Relaxed structures from a DFT study of ZnTe (F-43m) with Cl on 1.56% of the Te sites (2.8×10²⁰ cm⁻³); periodic array of neutral dopants, at the undoped r2SCAN+rVV10 lattice

They can include metastable forms, forms that only their symmetry keeps from distorting, and reference structures, such as a clean host or a free molecule. Many lattices were held, and may come from another functional.

A doped cell (1 Cl, 63 Te and 64 Zn atoms), relaxed in r2SCAN on the undoped crystal's lattice:
128
Lattice="0 12.1628 12.1628 12.1628 0 12.1628 12.1628 12.1628 0" pbc="T T T"
Zn 3.039 3.039 0.012
Zn 6.082 6.082 0.001
Zn 9.121 9.121 0.001
Zn 12.165 12.165 0.012
Te 1.52 1.52 1.528
Te 4.562 4.562 1.52
Te 7.602 7.602 1.52
Te 10.642 10.642 1.52
Zn 9.121 6.082 3.04
Zn 6.082 9.121 3.04
Te 4.562 1.522 4.56
Te 1.522 4.562 4.56
Te 7.602 4.562 4.56
Te 4.562 7.602 4.56
Te 10.642 7.601 4.56
Te 7.601 10.642 4.56
Te 13.681 10.641 4.56
Te 10.641 13.681 4.56
Zn 3.041 3.041 6.081
Zn 9.11 3.039 6.084
Zn 6.085 6.085 6.08
Zn 12.165 6.094 6.084
Zn 3.039 9.11 6.084
Zn 9.119 9.119 6.08
Zn 6.094 12.165 6.084
Zn 12.162 12.162 6.081
Te 7.594 1.52 7.602
Te 10.662 4.542 7.588
Te 4.562 4.562 7.6
Te 1.52 7.594 7.602
Te 7.602 7.602 7.603
Te 13.683 7.609 7.602
Te 10.641 10.641 7.6
Te 16.725 10.641 7.604
Te 4.542 10.662 7.588
Te 7.609 13.683 7.602
Te 13.683 13.683 7.602
Te 10.641 16.725 7.604
Zn 9.131 6.072 9.115
Zn 15.201 6.094 9.12
Zn 6.072 9.131 9.115
Zn 12.159 9.125 9.126
Zn 9.125 12.159 9.126
Zn 15.204 12.162 9.122
Zn 21.273 12.165 9.12
Zn 6.094 15.201 9.12
Zn 12.162 15.204 9.122
Zn 18.242 15.207 9.126
Zn 15.207 18.242 9.126
Zn 12.165 21.273 9.12
Te 10.662 1.507 10.623
Te 13.697 4.542 10.623
Te 7.606 4.56 10.642
Te 4.56 7.606 10.642
Te 10.643 7.597 10.642
Te 16.725 7.601 10.643
Te 7.597 10.643 10.642
Te 13.685 10.641 10.644
Te 19.765 10.642 10.643
Te 1.507 10.662 10.623
Te 4.542 13.697 10.623
Te 10.641 13.685 10.644
Te 16.725 13.681 10.644
Te 7.601 16.725 10.643
Te 13.681 16.725 10.644
Te 10.642 19.765 10.643
Zn 9.131 3.033 12.153
Zn 6.082 6.082 12.164
Zn 12.17 6.072 12.153
Zn 3.033 9.131 12.153
Zn 9.121 9.121 12.164
Zn 15.204 9.119 12.166
Zn 6.072 12.17 12.153
Zn 12.159 12.159 12.16
Zn 18.247 12.162 12.166
Zn 9.119 15.204 12.166
Zn 15.207 15.207 12.16
Zn 12.162 18.247 12.166
Te 10.643 4.56 13.679
Te 7.602 7.602 13.683
Te 13.682 7.602 13.683
Te 4.56 10.643 13.679
Te 10.643 10.643 13.688
Te 16.725 10.642 13.684
Te 7.602 13.682 13.683
Te 13.683 13.683 13.676
Te 19.765 13.684 13.683
Te 10.642 16.725 13.684
Te 16.723 16.723 13.688
Te 13.684 19.765 13.683
Zn 9.121 6.082 15.202
Zn 15.204 6.085 15.2
Zn 6.082 9.121 15.202
Zn 12.17 9.131 15.213
Zn 9.131 12.17 15.213
Zn 15.201 12.165 15.191
Zn 21.282 12.162 15.2
Zn 6.085 15.204 15.2
Zn 12.165 15.201 15.191
Zn 18.235 15.196 15.213
Zn 24.322 15.207 15.206
Zn 15.196 18.235 15.213
Zn 12.162 21.282 15.2
Zn 15.207 24.322 15.206
Te 10.643 7.606 16.724
Te 7.606 10.643 16.724
Te 13.697 10.662 16.743
Te 10.662 13.697 16.743
Te 16.705 13.67 16.743
Te 13.67 16.705 16.743
Te 19.76 16.723 16.724
Te 16.723 19.76 16.724
Zn 12.165 12.165 18.246
Zn 15.202 15.202 18.246
Zn 21.287 15.207 18.24
Zn 24.322 18.242 18.24
Zn 15.207 21.287 18.24
Zn 18.242 24.322 18.24
Zn 9.131 9.131 18.252
Zn 18.235 18.235 18.252
Te 10.662 10.662 19.778
Cl 13.683 13.683 19.765
Te 16.705 16.705 19.778
Te 19.765 19.765 19.764
Zn 15.202 12.165 21.283
Zn 12.165 15.202 21.283
Zn 21.282 18.247 21.286
Zn 18.247 21.282 21.286
